Computed values

r²SCAN0 run on Ti2PdPtGe2 [P-4m2] finished: calculated band gap = 1.90 eV
PET-OMAD-S (machine-learned potential) run on AgBC4P3N [R3m] finished: bulk modulus = 30 GPa
r²SCAN run on SrAl2O4 [C2], -0.75% equibiaxial strain in (010) finished: lowest zone-centre optic mode frequency (negative when imaginary) = 68.75 cm-1, average electronic part of the relative permittivity = 2.759, direction-averaged n(0) = 1.661 [lab value: unstrained SrAl2O4 (P21): refractive index = 1.649 (at 589 nm, least principal value)]
vdW-DF3-opt1 run on Sc2HfIn3 [P4/mmm] finished: N(E) within ~0.2 eV of E_F = 0.947 states/eV per atom
HISS run on Pd5AuAg2 [P2/m] finished: lowest zone-centre optic mode frequency (negative when imaginary) = 55.67 cm-1
PBEsol run on AlTe [Fm-3m] finished: N(E) within ~0.2 eV of E_F = 0.448 states/eV per atom, mean magnitude of the group velocity on the Fermi surface = 9.750 10⁵ m/s
HSE06 run on Ga6Sb3Se2S [C2/m] finished: volume = 21.6 Å^3/atom
rVV10 run on HfSnSe4 [P-1] finished: N(E) within ~0.4 eV of E_F = 0.364 states/eV per atom, highest phonon frequency at q = 0 for the cell used in the calculation = 210.3 cm-1
PBEsol run on Ag3InAl6 [P-3m1] finished: bulk modulus = 84 GPa
PET-MAD-S 1.6 (machine-learned potential) run on Ga2GeS [I-42d] finished: bulk modulus = 62 GPa
PBEsol run on CaC2-type BaO2, under uniaxial strain of +0.75% in the [001] direction finished: volume = 16.1 Å^3/atom [lab value: unstrained BaO2 (I4/mmm): volume = 16.52 Å³/atom (diffraction)]
MACE-MPA-0 (machine-learned potential) run on CsBe4P3 [P4/mmm], under uniaxial strain of +1% in the [100] direction finished: strain energy per atom = 0.684 meV/atom, uniaxial stress (+ tensile, − compressive) = 1.265 GPa
r²SCAN+D3(BJ) run on Bi2S3 [C2/c] finished: E_f = -0.46 eV atom⁻¹ [lab value: Bi2S3 (orthorhombic, Pnma): formation enthalpy = -143.1 kJ/mol (298 K)]
HSE06 run on Ta3Rh [Fm-3m] finished: N(E) within ~0.2 eV of E_F = 0.318 states/eV per atom, mean magnitude of the group velocity on the Fermi surface = 4.231 10⁵ m/s
r²SCAN run on Zr2TiNbGe2 [P-4m2] finished: volume = 18.4 Å^3/atom
r²SCAN run on Mg2Zr2Li [I4/mmm] finished: E_f = 0.18 eV atom⁻¹
SCAN+rVV10 run on TiPdSn [P63/mmc] finished: calculated band gap = 0.00 eV
PBEsol run on tetragonal SrRuO3 [I4/mcm], under uniaxial strain of -1% in the [001] direction (remark: without LO-TO splitting) finished: highest optical phonon frequency at Γ = 699 cm-1
HSE06 run on TaNbAu8 [Cmmm] finished: volume = 17.5 Å^3/atom
HSE06 run on BaZn [R-3m] finished: calculated band gap = 0.00 eV
HSE06 run on Hf2CSe MAX phase (remark: doubtful: it includes the strain energy of another functional's geometry) finished: E_f = -1.31 eV atom⁻¹
optB88-vdW run on Y3Sc2In2N7 [R-3m] (remark: doubtful: it includes the strain energy of another functional's geometry) finished: E_f = -1.40 eV atom⁻¹
HSE06 run on Mn2InC2 [Cmmm] (remark: not the ground state; doubtful; without LO-TO splitting) finished: highest optical phonon frequency at Γ = 974 cm-1
BLYP run on Pd2Au [I4/mmm] finished: volume = 17.4 Å^3/atom